## cubic perovskite calcium stannate
GW (G0W0 from PBE) results
theoretical band-gap energy: 3.5 eV
experiment: CaSnO3 (Pnma): optical gap 4.44 eV (at an unstated temperature)

## tetragonal Hf$_{2}$TiO$_{6}$ (space group I4/mmm), at 4 GPa
DFT-PBE results
theoretical band-gap energy: 1.5 eV

## trigonal Al$_{8}$Se$_{5}$S$_{3}$ (space group P3m1)
RPBE+D3 results
theoretical band-gap energy: 1.3 eV

## cubic Zn$_{4}$Te$_{3}$Se (space group P-43m)
DFT-PBE results
theoretical band-gap energy: 1.1 eV

## cubic K$_{2}$ZnZrO$_{4}$ (space group F-43m)
PBE0@PBE results
theoretical band-gap energy: 4.2 eV

## rhombohedral SrLi$_{4}$CTe (space group R3m), at 6 GPa
r2SCANh results
theoretical band-gap energy: 0.7 eV

## monoclinic nickel phosphorus trisulfide (space group C2/m)
PBE0 results
theoretical band-gap energy: 3.4 eV
experiment: band gap 1.6 eV

## In3Sn2 (space group Fmmm), +0.8% biaxial strain in the (001) plane
DFT (LDA) results
theoretical band-gap energy: 0.0 eV